First-principles data

Compound  Space group  Case  Theory  Remark  Result  measured
MgAgPdZn  F-43m, cubic  -  r²SCAN  -  ρ(300 K) 5.5 micro-ohm cm  -
NiGaO3  P63/mmc  +1% biaxial strain in the (11-20) plane, other dimensions held  SevenNet-0 (machine-learned potential)  -  lowest zone-centre optic mode frequency (negative when imaginary) 61.12 cm⁻¹  -
CoNi2Al  R-3m, rhombohedral  -  rev-vdW-DF2  -  theoretical bandgap 0.00 eV  -
Mg2CdZn2S5  R3m, rhombohedral  -  PBEsol0  -  V/N 21.5 A^3/atom  -
LaOH  F-43m, cubic  -  GGA-PBEsol  -  V/N 14.8 A^3/atom  -
Mg2HfO4  C2/m, monoclinic  -0.75% (100) biaxial strain  SevenNet-l3i5 (machine-learned potential)  -  E(ε) − E(0) 1.110 meV atom⁻¹; half-trace of the in-plane stress tensor (compression negative) -1.819 GPa  -
Ba3Al2MoO9  P-3m1, trigonal  pressure: 2 GPa  B3LYP+SOC  -  theoretical bandgap 3.53 eV  -
Sc2PbSnO6  R3  +3% biaxial strain in the (0001) plane  GGA-PBEsol  without LO-TO splitting  highest-frequency Γ mode without LO–TO splitting 613 cm⁻¹  -
RhCu2Al4  R-3m  -  SevenNet-l3i5 (machine-learned potential)  -  elastic constant C44 22.62 GPa; Voigt-Reuss-Hill Poisson ratio ν_VRH 0.395; longitudinal sound velocity v_l (polycrystalline) 5.239 km/s; v_t (polycrystal) 2.185 km/s; Debye temperature from elastic constants 301.3 K  -
ZrRh2Zn  Fm-3m  -  WC  -  density of states N(E) averaged over approximately E_F ± 0.2 eV 0.238 states/eV per atom; Fermi-surface average of v_F 4.656 10⁵ m/s  -
Ga5PAs3Sb  R3m, rhombohedral  -  vdW-DF3-opt2  -  V/N 23.8 A^3/atom  -
CuIn3P2Te2  P-4m2, tetragonal  -  GGA-PBEsol  -  lowest zone-centre optic mode frequency (negative when imaginary) 42.49 cm⁻¹; lattice thermal conductivity at 300 K, averaged over x, y and z 11.24 W m⁻¹ K⁻¹; in-plane (⊥ c) lattice thermal conductivity at 300 K 12.74 W m⁻¹ K⁻¹; lattice thermal conductivity in the c direction at 300 K 8.240 W m⁻¹ K⁻¹; average κ_L at 300 K (isotopically pure) 11.41 W m⁻¹ K⁻¹  -
Na2BeGeSe3S  P1  -0.75% biaxial strain in the (001) plane  PET-OMat-S (machine-learned potential)  -  V/N 23.8 A^3/atom  -
Zr8AgAuIn2  C2/m, monoclinic  -  r²SCAN+SOC  -  V/N 21.7 A^3/atom  -
3R-tantalum diselenide  -  pressure: 6 GPa  HSE06+D3(BJ)  -  theoretical bandgap 0.00 eV  TaSe2 (R3m) at ambient pressure: band gap = 0 eV (a metal, no gap)
In2B2AsSb3  Pmm2  -  r²SCAN+D3(BJ)-ATM  -  E_form 0.29 eV per atom  -
AgZn3InO5  P1  -  MACE-MPA-0 (machine-learned potential)  without LO-TO splitting  highest-frequency Γ mode without LO–TO splitting 539 cm⁻¹  -
vacancy-ordered double perovskite cesium hexabromotellurate  -  -  GGA-PBEsol  -  V/N 35.7 A^3/atom  volume = 35.71 Å³/atom (diffraction)
magnesium hexafluorotitanate (MgTiF6)  Fm-3m, cubic  -  GGA-PBEsol  doubtful  reciprocal of the direction-averaged inverse hole effective mass 3.091 m0  -
Cs6AgAuO2  P-6m2, hexagonal  -  r²SCAN50  -  theoretical E_g (direct) 4.341 eV  -
Ga3BNSb3  Cm  -  HSE06  -  theoretical bandgap 0.00 eV  -
Al3P2As  I-4m2, tetragonal  +1% (001) biaxial strain  HSE06  -  theoretical E_g (direct) 2.582 eV; E(ε) − E(0) 1.655 meV atom⁻¹; half-trace of the in-plane stress tensor (compression negative) 1.294 GPa  -
NbW3  Fm-3m, cubic  -  LDA  -  V/N 15.7 A^3/atom  -
Ag2PSe4  I-42m, tetragonal  -  GGA-PBEsol  doubtful: it relaxed to a cell whose proportions differ from the given one's by over 8%  theoretical bandgap 0.00 eV  -
Co2Cd2Ge  P-3m1, trigonal  -  HSE06  -  bulk elastic modulus 111 GPa  -
Cd3ZnS4  P-43m, cubic  -  GGA-PBEsol  doubtful  mean high-frequency relative permittivity 6.369; long-wavelength index of refraction (isotropic average) 2.524  -
TiTa2Pt  Ama2, orthorhombic  -  GGA-PBEsol  without LO-TO splitting  highest-frequency Γ mode without LO–TO splitting 350 cm⁻¹  -
GaRhF6  R-3, rhombohedral  -  GGA-PBEsol  without LO-TO splitting  highest-frequency Γ mode without LO–TO splitting 615 cm⁻¹  -
K3NbSe4  I-43m  -  HSE06  -  effective mass of electrons 0.94 m0  -
Li4HF3  Pm-3m  -  PET-MAD-S 1.6 (machine-learned potential)  -  Hill-averaged shear modulus G_H 52.35 GPa; modulus of elasticity (Hill average) 123.3 GPa; elastic constant C11 120.0 GPa; elastic constant C12 35.48 GPa; elastic constant C44 60.39 GPa; Voigt-Reuss-Hill Poisson ratio ν_VRH 0.177  -
Zn4SSeTe2  P3m1, trigonal  -  LDA  -  reciprocal of the direction-averaged inverse hole effective mass 0.182 m0  -
WRuN2  P3m1  -  r²SCAN  doubtful: it relaxed to a cell whose proportions differ from the given one's by over 8%  V/N 11.8 A^3/atom  -